Task: estimate the PET-OMAD-S (machine-learned potential) result for B2NP [P3m1].
Answer: lowest optical phonon at the zone centre (negative if imaginary) 266.5 cm⁻¹

Q: What does DFT-PBEsol give for Sr5Sb2OTe [P4/mmm] (fixed Ba5Sb2OTe cell) (remark: without LO-TO splitting)?
A: The highest zone-center phonon is 221 cm⁻¹.

Q: What does HSE03+SOC give for ZrAs [P6_3mc]?
A: The density of states within about 0.2 eV of the Fermi level is 1.584 states/eV per atom and the mean Fermi velocity is 1.610 10⁵ m/s.

Q: What does DFT-PBEsol give for ordered Mg0.5Hg0.5Se [I-42d]?
A: The volume is 27 Å³ per atom.

Q: What does DFT-HSE06 give for ScPt2Ag [P4/mmm]?
A: The density of states within about 0.4 eV of the Fermi level is 0.152 states/eV per atom.

Q: What does MS0 give for ScHfZnGa [P4mm]?
A: The density of states within about 0.2 eV of the Fermi level is 0.361 states/eV per atom and the mean Fermi velocity is 3.217 10⁵ m/s.

Task: estimate the DFT-r2SCAN result for ordered Hf0.5Zr0.5O2 [I-4m2] (-1.5% (001) biaxial strain).
Answer: strain normal to the (001) plane 1.953 %

Q: What does DFT-r2SCAN give for Ge2Te5 [C2/m] (on the lattice of Sn2Te5)?
A: The mean distance to the nearest neighbour is 2.759 Å and the mean distance from the Ge site to its 3 nearest neighbours is 2.775 Å.

Task: estimate the DFT-PBEsol result for Ti6ZnSi [Pm-3].
Answer: phonon-limited resistivity at 300 K 77 μΩ cm

Task: estimate the HSE06+D3(BJ) result for ordered Hf0.5Zr0.5PtS3Se [Cm].
Answer: volume 20 Å³ per atom

Q: What does DFT-HSE06 give for CsCl-type FeSi (-2% (110) biaxial strain) (remark: without LO-TO splitting)?
A: The highest zone-center phonon is 394 cm⁻¹.
Measurements on unstrained FeSi (cubic B20, P213) find a highest zone-centre phonon of 454 cm⁻¹ (single crystal, 4 K, far-infrared reflectivity).

Q: What does PET-OMat-S (machine-learned potential) give for Al6BSb7 [R3m]?
A: The formation energy is 0.0 eV per atom.

Task: estimate the DFT-r2SCAN result for WMoN [Imma].
Answer: formation energy -0.2 eV per atom

Task: estimate the r²SCAN+rVV10 result for ordered WS0.5Te0.5Se [Cm].
Answer: density 8.934 g/cm³, mean distance to the nearest neighbour 2.523 Å, lattice constant a 27.21 Å, lattice constant b 3.324 Å, lattice constant c 5.743 Å and β of the conventional cell 101.2 °

Task: estimate the DFT-PBEsol result for NbW [Fd-3m] (-1% [001] uniaxial strain) (remark: without LO-TO splitting).
Answer: highest zone-center phonon 255 cm⁻¹

Task: estimate the DFT-r2SCAN result for RhBiSe [P213] (at 10 GPa) (remark: without LO-TO splitting).
Answer: highest zone-center phonon 254 cm⁻¹